FePtPdNi in Pmmm, -2.4% biaxial strain in the (100) plane by GGA-PBEsol → computed band gap 0.00 eV
In$_2$AsSb in P-4m2, -2.25% biaxial strain in the (100) plane by PET-OMAD-S+D3(BJ) (machine-learned potential) → volume 29.5 Å³/atom
CsAlH4 in I-4m2, on the lattice of RbAlH4 by optB88-vdW → computed band gap 4.36 eV
TiWO$_5$ in I4mm by GGA-PBEsol → formation energy -2.44 eV/atom
SrSnSe$_2$Te, 2D sheet by optB86b-vdW (remark: doubtful: it includes the strain energy of another functional's geometry) → formation energy -0.57 eV/atom
InB$_3$P$_2$Sb$_2$ in Pm by GGA-PBE → density of states within about 0.2 eV of the Fermi level 0.293 states/eV per atom
B2 TmMg by LDA → density 6.184 g/cm³, mean distance to the nearest neighbour 3.230 Å, lattice constant a 3.730 Å, mean distance from the Mg site to its 8 nearest neighbours 3.230 Å [measured: a = 3.744 Å (diffraction)]
ZrTiN$_2$ in P-6m2 by GGA-PBEsol (remark: doubtful) → mean Fermi velocity 4.300 10⁵ m/s
Mo$_2$SSe$_2$Te in Cm, +2.4% uniaxial strain along [001] by r2SCAN+D3(BJ) → lattice constant a 26.86 Å, lattice constant b 3.305 Å, lattice constant c 5.887 Å, density 6.639 g/cm³, mean distance to the nearest neighbour 2.522 Å, shortest distance from Te to its first shell of neighbours 2.692 Å
Sb$_4$S$_3$SeTe$_2$, 2D sheet, +1% uniaxial strain along a shortest lattice vector by LDA (remark: doubtful) → electron affinity 4.70 eV
perovskite CaPdH$_3$ in Pm-3m by LDA → density of states within about 0.2 eV of the Fermi level 0.138 states/eV per atom
CrB$_4$ in Immm by GGA-PBEsol → volume 7.3 Å³/atom [measured: volume 7.45 Å³/atom (diffraction)]
CaPbAl4Te8 in P422 by HSE06@PBE → computed band gap 1.99 eV
ScSn$_3$Si$_4$ in Pm-3m by MACE-MPA-0 (machine-learned potential) (remark: without LO-TO splitting) → highest zone-center phonon 255 cm-1
YGaN2 in R-3m, on the lattice of YInN2 by HSE06@PBE → computed band gap 1.66 eV
TiAl in P-6m2, -3% biaxial strain in the (0001) plane by GGA-PBE → density of states within about 0.2 eV of the Fermi level 1.079 states/eV per atom, mean Fermi velocity 3.190 10⁵ m/s, energy relative to the unstrained cell 19.57 meV/atom, mean in-plane stress, positive in tension -7.005 GPa
HfSeO5 in Pnma by WC (remark: doubtful: it includes the strain energy of another functional's geometry) → formation energy -1.53 eV/atom
GePbCSn in P3m1 by rev-vdW-DF2 → volume 23.1 Å³/atom
2H-SnS$_2$ in P-3m1 by r2SCAN+D3(BJ) → computed band gap 1.76 eV [measured: band gap 2.31 eV]
FeCrSiGe in P21, +1% biaxial strain in the (100) plane by GGA-PBEsol → computed band gap 0.00 eV
InGaS$_2$, 2D sheet, +0.5% biaxial strain in its plane by MACE-MPA-0 (machine-learned potential) (remark: without LO-TO splitting) → highest zone-center phonon 297 cm-1
Pt$_4$GeSi$_3$ in Pm by PET-OMAD-S (machine-learned potential) → shear modulus (Hill average) 59.33 GPa, Young's modulus (Hill average) 160.4 GPa
HgBr in I4/mmm, +1.6% uniaxial strain along [100], other dimensions held by rev-vdW-DF2 (remark: doubtful) → hole mass (harmonic mean over directions) 0.686 m_e
LaYTaNbO8 in P2 by MACE-MPA-0 (machine-learned potential) → volume 13.4 Å³/atom